CuNbO3 (P-1) by HISS → computed band gap 2.85 eV; vs lab value: CuNbO3 (C2/m): band gap = 1.89 eV (powder, diffuse reflectance)
Sr5Ga2 (C2/c), (100) surface, 9.0 Å film by PET-OMAD-S (machine-learned potential) → surface energy 0.33 J/m2
A15 Mo3Ge, W incorporated on the Mo sublattice (W(Mo)), 16.7% W doping by HISS → density of states within about 0.4 eV of the Fermi level 0.368 states/eV per atom
CoPd2Ni4 (R3m) by EAM (force field) → elastic constant C44 51.22 GPa, Poisson's ratio (Hill average) 0.333, longitudinal speed of sound in a polycrystal 4.859 km/s, transverse speed of sound in a polycrystal 2.432 km/s, elastic Debye temperature 351.8 K
Hf2VC3 (P-3m1), Ge incorporated on the C sublattice (Ge(C)) (next to 3 Hf and 3 V), 1/12 substitution by DFT-r2SCAN (remark: doubtful: a label or description may not fit the structure that was computed) → mean distance from the doped site to its 6 nearest neighbours 2.506 Å
Pt2Si (I4/mmm), Mn substituting for Si, 1 in 8 by DFT-PBEsol → spin polarisation near the Fermi level 1.49 %, net spin moment of the cell 4.393 μB, largest spin moment on one atom 3.634 μB
BaCF (C2/m), (010) surface, 6.5 Å film by HISS → computed smallest direct gap 4.488 eV
Sr2AgZn4Ga3 (P-4m2), neutral Ag-on-Zn antisite (site 3 of 3), 30-atom cell by DFT-r2SCAN → density of states within about 0.4 eV of the Fermi level 0.380 states/eV per atom
InCrS3 (Cmc21), 2D form, number of layers: 1 by DFT-r2SCAN (remark: doubtful: it includes the strain energy of another functional's geometry) → formation energy -0.84 eV/atom
Ba2AgIn3Sn4 (P-4m2), neutral In monovacancy (V(In)) (4-fold site), calculated in a cell of 30 atoms by DFT-PBEsol → density of states within about 0.4 eV of the Fermi level 0.391 states/eV per atom
FeBiO4(110) (I41md), 4.8 Å thick by DFT-r2SCAN → mean distance to the nearest neighbour 1.818 Å, distance between the film's outermost nuclei 4.153 Å, shortest distance between two atoms 1.688 Å
Mn2AuN(11-20) (R-3m), 4.3 Å thick by DFT-PBEsol (remark: doubtful) → work function 4.42 eV
Cu2MnSiS4 (Pmn21), Te incorporated on the S sublattice (Te(S)) (site 2 of 3), 1/16 substitution by DFT-PBEsol → net spin moment of the cell 20 μB, largest spin moment on one atom 4.068 μB
V2Mo (I4/mmm), (110) surface, 6.4 Å film by DFT (LDA) → work function 5.25 eV
VMnFeCo (F-43m) by AM05 (remark: doubtful: it includes the strain energy of another functional's geometry) → formation energy -0.05 eV/atom
ThAu2In (Fm-3m), (110) surface, 12.5 Å film by DFT-HSE06 → density of states within about 0.2 eV of the Fermi level 0.439 states/eV per atom
Sc2TiO5 (Cmc21), Ca incorporated on the Sc sublattice (Ca(Sc)) (site 1 of 2), 1/12 substitution by DD-RSH-CAM → computed gap between filled and empty levels 4.451 eV, net spin moment of the cell 1 μB, largest spin moment on one atom 0.565 μB
Mg5Rh4Ga2 (P-1) by DFT-r2SCAN → density of states within about 0.4 eV of the Fermi level 0.252 states/eV per atom
AgMnSe2(10-10) (P-3m1), 6.5 Å thick by DFT-HSE06 → net magnetic moment 1.00 μB/atom
CsTaAsPO8 (Cm) by DFT-HSE06 (remark: doubtful: two programs disagree under PBEsol) → mean electron effective mass 1.28 m_e
CuGe2As3 (Cc), (010) surface, 17.8 Å film by vdW-DF2 (remark: doubtful: it includes the strain energy of another functional's geometry) → surface energy 0.63 J/m2
β-Ta2N(11-20), 5.3 Å thick by DFT-r2SCAN → computed band gap 0.00 eV; vs lab value: bulk Ta2N (phase not stated): band gap = 0 eV (metallic, no gap)
GaSi2P (I-42d) by DFT-HSE06 → bulk modulus 88 GPa
InGa3AsSb3 (Amm2) by B3PW91 → computed band gap 0.82 eV
TeSe2 (C2/m), sheet, 3 layers by r2SCAN+rVV10 → ionization energy 5.01 eV
HgZn4S3Te2(11-20) (R3m), 6.1 Å thick by OFR2 → ionization energy 5.63 eV
TiCo6Si6 (P-31m) by TM → density of states within about 0.4 eV of the Fermi level 0.579 states/eV per atom, spin polarisation near the Fermi level -4.08 %, largest spin moment on one atom 0.378 μB
WAu9Sn2 (R3), far pair by r2SCAN+D3(BJ)-ATM+SOC → density of states within about 0.4 eV of the Fermi level 0.459 states/eV per atom
RuIrCo (I4mm), In incorporated on the Ru sublattice (In(Ru)), 1/9 substitution by r2SCAN+rVV10 (remark: doubtful) → net spin moment of the cell 18.91 μB
CuTi2Sb3 (P-4m2), As incorporated on the Sb sublattice (As(Sb)) (5-fold site), 1/12 substitution by PET-MAD-S 1.6 (machine-learned potential) → substitution energy -0.49 eV
CrCu3Se4 (P-43m), Ga incorporated on the Cr sublattice (Ga(Cr)), 1/4 substitution by DFT (LDA) → density of states within about 0.4 eV of the Fermi level 0.452 states/eV per atom, spin polarisation near the Fermi level 34.60 %, net spin moment of the cell 1.11 μB, largest spin moment on one atom 0.904 μB
TiTaCo2Al2Ni2 (Cm) by EAM (force field) (remark: doubtful: it relaxed to a cell whose proportions differ from the given one's by over 8%) → bulk modulus 130 GPa